Calculated properties

Within PW91, a free-standing 2D crystal of brucite-type H₂NiO₂ (2 layers) is found to have an E_vac − E_CBM of 1.42 eV.
Within DFT-PBEsol, a neutral O interstitial in Cu2O in Pn-3m (24-atom cell) (remark: doubtful: the moment doesn't fit the electron count, so bands are partly filled on this k-mesh) is found to have a total magnetic moment per cell of 1.821 μB and a largest atomic spin magnetic moment of 0.256 μB.
A (1 0 0)-oriented surface of orthorhombic iron orthoniobate in No. 65 (6.5 Å film) was studied in DFT-PBEsol (remark: not the ground state), where its specific surface energy equals 0.96 J/m^2.
Within DFT-PBEsol, a (1 0 0)-oriented surface of tetragonal potassium lithium zinc sulfide KLiZnS₂ in No. 119 (5.9 Å film) is found to have an ionization potential (IP) of 4.53 eV.
The Hf_{Mg}⁰ defect (6-fold site) in monoclinic magnesium hafnium zirconium oxide Mg₄HfZrO₈ in No. 12 (28-atom cell) was studied in DFT-r2SCAN (remark: doubtful: the moment doesn't fit the electron count, so bands are partly filled on this k-mesh), where its total magnetic moment per cell equals 1.5 μB and its largest atomic spin magnetic moment equals 0.370 μB.
Within DFT-PBEsol, the V_{Al}⁰ defect (site 2 of 3) in monoclinic ordered In₀.₂₅Al₀.₇₅N in No. 8 (32-atom cell, from the pure elements) is found to have a formation energy E_f of 8.90 eV.
Within DFT-PBEsol, orthorhombic Al₄Sb₃Bi in No. 25 is found to have a volume of 30.0 Å³ per atom.
A neutral H interstitial in HfSn2GeO8 in Cmm2 (24-atom cell, from the pure elements) was studied in DFT-PBE, where its formation energy E_f equals 0.96 eV.
Within rev-vdW-DF2, rhombohedral hafnium tantalum carbide HfTaC₂ in No. 166 is found to have a density of states within about 0.2 eV of the Fermi energy of 0.280 states/eV per atom and an average electron speed at the Fermi level of 7.414 10⁵ m/s.
ScInN2 in R-3m was studied in DFT-HSE06, where its calculated smallest direct gap equals 2.429 eV.
Within DFT-PBE, a film, in (111) orientation, of platinum (about 9 Å thick) is found to have a WF of 5.67 eV.
monoclinic Hf₃Ta₃BC₅ in No. 8 was studied in PET-OMAD-S (machine-learned potential), where its formation energy from the elements equals -0.85 eV atom⁻¹.
The V_{Fe}⁰ defect (4-fold site) in cubic iron zinc oxide Fe₅ZnO₈ in No. 216 (28-atom cell) was studied in DFT-PBEsol, where its average outward displacement of the defect's nearest neighbors equals 0.305 Å and its maximum host-atom displacement Δr_max equals 0.321 Å.
Within LDA (VWN), cubic nickel in No. 225 is found to have a density of states within about 0.4 eV of the Fermi energy of 1.563 states/eV per atom, a degree of spin polarisation around E_F of -62.50 % and a largest atomic spin magnetic moment of 0.649 μB. Experiment gives it an ordered moment of 0.6 μB (fcc, for Ni, 0 K, neutron diffraction).
orthorhombic barium zirconium tin oxide Ba₃Zr₂SnO₉ in No. 65 was studied in DFT-r2SCAN, where its volume equals 14.6 Å³ per atom.
anti-CdI2-type disilver fluoride was studied in MACE-MPA-0 (machine-learned potential), where its volume equals 15.4 Å³ per atom. In experiments on Ag2F (P-3m1), the volume is 14.56 Å³/atom (diffraction).
Within revPBE, Ti2SnN3Br in P4/mmm is found to have a density of states within about 0.4 eV of the Fermi energy of 0.460 states/eV per atom.
Within DFT-PBE, the Zr_{La} defect in tetragonal LaZnSbS in No. 129 (1 in 8) is found to have a density of states within about 0.4 eV of the Fermi energy of 0.119 states/eV per atom.
Within DFT-PBE, Ba3Al3SiGe2 in R32 is found to have a formation energy from the elements of -0.44 eV atom⁻¹.
Within DFT-PBEsol, the (100) surface of LiMgAs in P4/nmm (11.8 Å film) is found to have an average nearest-neighbor distance of 2.557 Å, a distance between the top and bottom atomic planes of the slab of 10.27 Å and a smallest interatomic separation of 2.459 Å.
Within DFT-PBE, the (001) surface of AgReO4 in I41/a (5.8 Å film) is found to have a specific surface energy of 0.13 J/m^2.
Within GLLB-SC, orthorhombic ordered InCl₀.₅Br₀.₅ in No. 38 is found to have a hole effective mass (harmonic mean over directions) of 0.356 mₑ.
Within DFT-PBE, rock salt thallous bromide in No. 225 is found to have a unit-cell parameter a of 6.755 Å, a volumetric mass density of 6.127 g/cm^3, an average nearest-neighbor distance of 3.377 Å and a smallest interatomic separation of 3.377 Å. Experimentally, TlBr (Fm-3m) has a = 6.56 Å (film). Experimentally, TlBr (cubic, Pm-3m) has a density of 7.56 g/cm³ (298 K).
Within HSEsol, a free-standing 2D crystal of tungsten disulphide is found to have an E_vac − E_CBM of 3.61 eV.
A (1 1 0)-oriented surface of cubic cadmium selenide in No. 216 (10.9 Å film) was studied in bond-order (force field), where its specific surface energy equals 0.75 J/m^2.
Within EAM (force field), trigonal intermetallic NiCu₂Al₃ in No. 164 is found to have a C11 of 116.5 GPa, a C12 of 51.76 GPa, a C13 of 31.17 GPa, a C33 of 136.9 GPa and a C44 of 12.05 GPa.
The Mo_{Nb} defect (site 2 of 2) in monoclinic lanthanum yttrium niobium oxide LaYNb₂O₈ in No. 5 (1 in 4) was studied in r2SCAN+D3(BJ), where its ΔE_sub equals 3.26 eV.
Within MACE-MPA-0 (machine-learned potential), the Bi_{Si} defect (site 1 of 2) in tetragonal HfZrSi₂O₈ in No. 119 (1 in 6) is found to have a ΔE_sub of 8.57 eV.
trigonal Mg₄SnSi₃N₈ in No. 156 was studied in HSE06+D3(BJ)-ATM (remark: doubtful: it includes the strain energy of another functional's geometry), where its E_mix (ref. MgSiN₂ and MgSnN₂, both P3m1) equals -5.966 meV per atom.
A neutral P vacancy in InGaPAs in R3m (28-atom cell) was studied in DFT-PBE, where its average outward displacement of the defect's nearest neighbors equals -0.200 Å and its maximum host-atom displacement Δr_max equals 0.414 Å.
Within PBE0@PBE, a sheet of Ga2TeSe in P-3m1 (3 layers) (remark: doubtful) is found to have an E_vac − E_CBM of 3.41 eV.
Sc2AlGa3 in R-3m was studied in DFT-PBEsol, where its volumetric mass density equals 5.297 g/cm^3, its average nearest-neighbor distance equals 2.752 Å, its unit-cell parameter a equals 5.279 Å, its lattice parameter c equals 12.70 Å, its average distance from Al to its 6 nearest neighbors equals 2.609 Å and its average distance from Ga to its 6 nearest neighbors equals 2.629 Å.